Compound	Symmetry	System	Functional	Remark	Result	measured
ordered In3Te3.75Se0.25	R3m, No. 160	-	optB88-vdW	-	mean density of states in a window of roughly ±0.4 eV centred on E_F 0.266 states/eV per atom	-
rock-salt ScN	Fm-3m	-	PBE+rVV10L	-	mean density of states in a window of roughly ±0.4 eV centred on E_F 0.036 states/eV per atom	-
W4NbMoC6	Cm, No. 8	-	SCAN	-	mean density of states in a window of roughly ±0.4 eV centred on E_F 0.275 states/eV per atom	-
LiTi2O4	I41/amd, No. 141	neutral O monovacancy (VO), 28-atom cell	r²SCAN	-	mean density of states in a window of roughly ±0.4 eV centred on E_F 0.365 states/eV per atom	-
SnSi3Ge4	P3m1	As substituting for Ge (site 2 of 4), 1 in 16	r²SCAN	-	mean density of states in a window of roughly ±0.4 eV centred on E_F 0.121 states/eV per atom	-
CaCu5-type LaNi5	P6/mmm	-	PBEsol	-	mean density of states in a window of roughly ±0.4 eV centred on E_F 1.153 states/eV per atom; degree of spin polarisation around E_F -30.00 %; highest spin moment of any atom 0.334 μB	-
TiNbGe4	C2, No. 5	-	PBE	-	mean density of states in a window of roughly ±0.4 eV centred on E_F 0.509 states/eV per atom	-
ordered CuSe0.5Te0.5	Pmm2, No. 25	-	r²SCAN	-	mean density of states in a window of roughly ±0.4 eV centred on E_F 0.411 states/eV per atom	-
In6GaSb7	R3m	neutral In-on-Sb antisite (site 5 of 7), 42-atom cell	PBE	-	mean density of states in a window of roughly ±0.4 eV centred on E_F 0.158 states/eV per atom	-
Be2YNbSi2	P-3m1, No. 164	neutral antisite Be on the Si sublattice (BeSi), 24-atom cell	r²SCAN	-	mean density of states in a window of roughly ±0.4 eV centred on E_F 0.267 states/eV per atom	-
NaBi	P4/mmm	-	RPBE	-	mean density of states in a window of roughly ±0.4 eV centred on E_F 0.392 states/eV per atom	-
TaNbC2	Pmma	Sn substituting for Nb, 1 in 8	PBEsol	-	mean density of states in a window of roughly ±0.4 eV centred on E_F 0.382 states/eV per atom	-
C54-titanium disilicide	-	neutral Si monovacancy (VSi), 36-atom cell	PBEsol	-	mean density of states in a window of roughly ±0.4 eV centred on E_F 0.446 states/eV per atom	-
D022 niobium trialuminide	-	-	AM05	-	mean density of states in a window of roughly ±0.4 eV centred on E_F 0.158 states/eV per atom	-
Si4Ge3C	P-43m, No. 215	-	GFN1-xTB (tight binding)	-	mean density of states in a window of roughly ±0.4 eV centred on E_F 0.173 states/eV per atom	-
GaSb (gallium(III) antimonide)	I-4m2, No. 119	neutral antisite Sb on the Ga sublattice (SbGa), 32-atom cell	r²SCAN	-	mean density of states in a window of roughly ±0.4 eV centred on E_F 0.382 states/eV per atom	-
TiVCo2Si2	Pmn21	neutral Si-on-Co antisite (site 2 of 2), 24-atom cell	PW91	-	mean density of states in a window of roughly ±0.4 eV centred on E_F 0.739 states/eV per atom	-
fcc cobalt metal	-	-	WC	-	mean density of states in a window of roughly ±0.4 eV centred on E_F 1.135 states/eV per atom; degree of spin polarisation around E_F -60.09 %; highest spin moment of any atom 1.688 μB	Co (cubic close-packed (fcc), nanocrystalline, Fm-3m): ordered moment 1.8 μB (film, 21.6 nm, for Co, 300 K, SQUID magnetometry)
TiMoRh3Co3	P4mm, No. 99	Co-site Ru (RuCo) (next to 4 Co, 4 Mo and 4 Rh), 1 in 12	PBEsol	-	mean density of states in a window of roughly ±0.4 eV centred on E_F 0.872 states/eV per atom	-
VGe3	Pm-3n, No. 223	-	PBE	-	mean density of states in a window of roughly ±0.4 eV centred on E_F 0.637 states/eV per atom; degree of spin polarisation around E_F -7.96 %; highest spin moment of any atom 1.571 μB	-
VB2 (vanadium diboride)	Cmmm, No. 65	-	PBE	-	mean density of states in a window of roughly ±0.4 eV centred on E_F 0.386 states/eV per atom	-
Au (gold)	-	-	r²SCAN	-	mean density of states in a window of roughly ±0.4 eV centred on E_F 0.295 states/eV per atom; direction-averaged Drude plasma frequency 9.035 eV; ρ_0λ averaged over transport directions 8.630 10⁻¹⁶ Ω m²	plasma energy 8.6 eV (Drude model)
NbWMo2Se8	P-6m2, No. 187	neutral Se monovacancy (VSe) (site 3 of 4), 36-atom cell	r2SCAN+rVV10	-	mean density of states in a window of roughly ±0.4 eV centred on E_F 0.268 states/eV per atom	-
ordered NbW0.5Mo0.5Se4	Pmm2, No. 25	-	GFN1-xTB (tight binding)	doubtful: it relaxed to a cell whose proportions differ from the given one's by over 8%	mean density of states in a window of roughly ±0.4 eV centred on E_F 0.581 states/eV per atom	-
ZnGeAs2 (zinc germanium diarsenide)	R3m, No. 160	-	PBE	-	mean density of states in a window of roughly ±0.4 eV centred on E_F 0.158 states/eV per atom	-
rock-salt scandium monoarsenide	-	neutral As interstitial (As_i), 32-atom cell	PBE	-	mean density of states in a window of roughly ±0.4 eV centred on E_F 0.297 states/eV per atom	-
YCBr	C2/m, No. 12	-	vdW-DF-cx	-	mean density of states in a window of roughly ±0.4 eV centred on E_F 0.261 states/eV per atom	-
double perovskite Ba2MnMoO6	Fm-3m, No. 225	-	r²SCAN	doubtful	mean density of states in a window of roughly ±0.4 eV centred on E_F 0.103 states/eV per atom	-
LiAg7	Fm-3m, No. 225	Ag-site Au (AuAg) (next to 12 Ag), 1 in 28	PBE	-	mean density of states in a window of roughly ±0.4 eV centred on E_F 0.279 states/eV per atom	-
NaCu4SO3	P3m1, No. 156	-	SCAN	-	mean density of states in a window of roughly ±0.4 eV centred on E_F 0.352 states/eV per atom	-
CSi5	P3m1, No. 156	-	SCAN	-	mean density of states in a window of roughly ±0.4 eV centred on E_F 0.102 states/eV per atom	-
TiN (titanium(III) nitride)	-	-	LDA	-	mean density of states in a window of roughly ±0.4 eV centred on E_F 0.409 states/eV per atom	-